In the lab, LiCl (Fm-3m) shows a longitudinal speed of sound of 5.17 km/s (rock salt, 300 K, Hill average of measured single-crystal constants, ultrasonic pulse), a transverse speed of sound of 3.058 km/s (298 K) and a Debye temperature of 429 K (rocksalt, calorimetric, low-temperature limit). DFT (PBEsol) gives B1 LiCl an isotropic aggregate VP of 5.571 km s⁻¹, an isotropic aggregate VS of 3.321 km s⁻¹ and an elastic-constant Debye temperature TD of 432.5 K.

MACE-MPA-0 (machine-learned potential) predicts that ScInN2 in R-3m has a stiffness matrix element C44 of 77.36 GPa, a Hill-averaged Poisson ratio of 0.252, an isotropic aggregate VP of 6.652 km s⁻¹, an isotropic aggregate VS of 3.829 km s⁻¹ and an elastic-constant Debye temperature TD of 550.3 K.